Computed values

GLLB-SC predicts that SnSi5 in P3m1 has a calculated band gap of 0.30 eV.
vdW-DF-cx predicts that a 2D sheet of ordered Zr0.5Ti0.5Se2 in P2/m (2 layers) has a calculated band gap of 0.00 eV.
DFT (PBE) predicts that the (0 1 0) ordered CdSe0.2Te0.8 surface in R3m (6.9 Å film) has a calculated band gap of 1.43 eV. Measurements on bulk CdSe0.2Te0.8 (alloy, F-43m) find a band gap of 1.43 eV (photoluminescence).
DFT (LDA) predicts that In3TeSeS in Cm has a calculated band gap of 0.20 eV.
PBE+D3(BJ) gives wurtzite BP a calculated band gap of 0.99 eV. In experiments on BP (F-43m), the band gap is 2.1 eV (indirect).
DFT (LDA) gives the (10-10) surface of 2H-CuGaO2 in P63/mmc (7.6 Å film) a calculated band gap of 0.78 eV. In the lab, bulk CuGaO2 (delafossite) shows an optical gap of 3.6 eV (direct absorption edge).
hybrid DFT (HSE06) gives Ge2SeS in Pmc21 a calculated band gap of 1.50 eV. Measurements on Ge2SeS (alloy, Pnma) find a band gap of 1.28 eV (optical absorption).
hybrid DFT (HSE06) predicts that a sheet of alpha-SnSe in Pnma (3 layers) (remark: doubtful: the step to a band edge, which was taken from another method's bands, may not hold here) has a calculated band gap of 1.20 eV. As measured, SnSe (alpha phase monolayer, staggered black-phosphorus type, Pnma) has a band gap of 2.12 eV (monolayer, film, 4.2 K, scanning tunneling spectroscopy).
DFT (PBE) predicts that AlTaO4 in I41md has a calculated band gap of 2.62 eV.
DFT (PBEsol) predicts that the (11-20) Al2CTe surface in R3m (9.2 Å film) has a calculated band gap of 0.45 eV.
DFT (PBEsol) gives rock-salt VO a calculated band gap of 0.00 eV.
DFT (r2SCAN) predicts that a sheet of HfZrS2Se2 in Cm (1 layer) has a calculated band gap of 1.07 eV.
r2SCAN+D3(BJ)-ATM gives MgZn3S2Se2 in P3m1 a calculated band gap of 1.99 eV.
hybrid DFT (HSE06) gives P-Cu2WS4 a calculated band gap of 2.11 eV. Experimentally, Cu2WS4 (I-42m) has an optical gap of 2.1 eV (roughly, at an unstated temperature, by diffuse reflectance, on a powder).
RPBE gives HfMoAs4 in Cm a calculated band gap of 0.00 eV.
DFT (r2SCAN) gives the (11-20) surface of AuYS2 in P3m1 (11.0 Å film) (remark: doubtful: the cells may differ in a second way, such as a distortion that only some of them made, so their differences needn't come from the stated change) a calculated band gap of 0.99 eV.
PBEsol+SOC predicts that a 2D sheet of NbWS2TeSe has a calculated band gap of 0.00 eV.
DFT (PBE) gives FeCo8Se4S4 in I4/mmm a calculated band gap of 0.00 eV.
r2SCAN+D3(BJ)-ATM predicts that LaYO3 in R32 has a calculated band gap of 4.41 eV.
DFT (LDA) gives the (100) surface of MoAs2 in C2/m (3.9 Å film) a calculated band gap of 0.00 eV. Experimentally, bulk MoAs2 (C2/m) has a band gap of 0 eV (a metal, no gap).
HSEsol predicts that tetragonal perovskite PbTiO3 has a calculated band gap of 3.22 eV.
AM05 gives ordered AlP0.5As0.5 in R3m a calculated band gap of 1.25 eV.
HSE06@PBE gives α-quartz SiO2 in P3_221 a calculated band gap of 7.80 eV. In experiments on it, the band gap is 9.0 eV (quartz, approximate).
PBE0@PBE predicts that beta-Si3N4 in P6_3/m has a calculated band gap of 6.42 eV. Measurements on Si3N4 (amorphous) find a band gap of 5.0 eV (approximate value).